First-principles data

Crystal & Symmetry & Theory & Bulk modulus [GPa] & expt. \\
\hline
TaZr$_2$W$_3$C$_3$ & P3m1 & PET-OMat-S (machine-learned potential) & 218 & - \\
Co$_2$NiMgN & P4/mmm & PBEsol & 191 & - \\
scheelite-type YVO4 & I41/a & PET-OMAD-S (machine-learned potential) & 150 & bulk modulus = 138 GPa (powder, high-pressure XRD) \\
PbBa3SbSe2Br & No. 71 & PET-OMAD-S (machine-learned potential) & 34 & - \\
Sc$_7$AlN$_8$ & I4/mmm & PBEsol & 214 & - \\
AgGa$_3$As$_2$Te$_2$ & P$\bar{4}$m2 & PET-MAD-S 1.6 (machine-learned potential) & 53 & - \\
lead fluoride & Fm$\bar{3}$m & PET-OMAD-S (machine-learned potential) & 68 & bulk modulus = 64 GPa (neutron diffraction under pressure) \\
Ti$_3$PtZn$_2$ & P4mm & PBEsol & 145 & - \\
SrCa$_2$Ga$_3$ & P4/mmm & HSE06 & 35 & - \\
Zn2SiO4 & I-42m & AM05+U & 110 & - \\
NbMo$_2$RuN$_4$ & P3m1 & PBEsol & 309 & - \\
CaYSe$_2$ & P4/mmm & r2SCAN & 68 & - \\
CaHg$_3$F$_8$ & Pm$\bar{3}$m & LDA & 118 & - \\
WTiSi2 & P21/m & PBEsol & 197 & - \\
TaW$_7$ & P4/mmm & PBEsol & 309 & - \\
SnPbGeTe3 & Cc & r2SCAN & 29 & - \\
SrNi2Al3 & P6/mmm & HSE06 & 91 & - \\
lithium arsenate & I$\bar{4}$2m & HSE06 & 72 & - \\
CsLuInF$_7$ & Amm2 & PBEsol & 72 & - \\
SnSi$_3$CGe$_3$ & Amm2 & PBEsol & 76 & - \\
LaCu2BiO2S2 & P4mm & SevenNet-l3i5 (machine-learned potential) & 69 & - \\
Ga$_5$N$_4$Sb & Imm2 & PET-MAD-S 1.6 (machine-learned potential) & 127 & - \\
Ca$_2$TaN$_3$ & C2/c & PET-OMat-S+D3(BJ) (machine-learned potential) & 126 & - \\
Rb$_5$NaSOTe & P4mm & SevenNet-l3i5 (machine-learned potential) & 14 & - \\